{"compound": "TiNbO₄", "space_group": "No. 65", "system": "(100) facet, 13.2 Å film", "method": "GGA-PBEsol", "work function [eV]": 4.8}
{"compound": "RuNiSi₂", "space_group": "No. 4", "method": "PET-OMat-S (machine-learned potential)", "remark": "without LO-TO splitting", "highest optical phonon frequency at Γ [1/cm]": 431}
{"compound": "MgC2", "space_group": "I4/mmm", "system": "(001) surface, 16.9 Å film", "method": "GGA-PBEsol", "calculated direct band gap [eV]": 2.070}
{"compound": "GaAl₅N₆", "space_group": "No. 8", "system": "point defect C_N (site 1 of 6), 5.56% C", "method": "HSE06@PBE", "calculated max. energy gap near EF [eV]": 3.030, "calculated occupied-unoccupied gap [eV]": 0.922, "total spin moment per cell [Bohr magnetons]": 1, "max. atomic spin moment ms [Bohr magnetons]": 0.178}
{"compound": "HfSc3N4", "space_group": "Pm-3m", "system": "C substituting for N (next to 2 Hf and 4 Sc), 1 in 16", "method": "r²SCAN", "substitutional energy [eV]": 2.4}
{"compound": "zinc-blende InN", "system": "(110) facet, 8.9 Å film", "method": "HSE", "calculated band gap Eg [eV]": 1.1, "experiment": "bulk InN (zincblende, F-43m): band gap 0.61 eV (direct)"}
{"compound": "zinc-blende BP", "space_group": "F-43m", "system": "(110) surface, 6.4 Å film", "method": "HSE", "calculated direct band gap [eV]": 2.357, "experiment": "BP (F-43m): smallest direct gap 4.25 eV (film, photo- and electroreflectance)"}
{"compound": "CdZnSe₂", "space_group": "No. 156", "method": "GGA-PBEsol", "volume per atom [A^3/atom]": 25}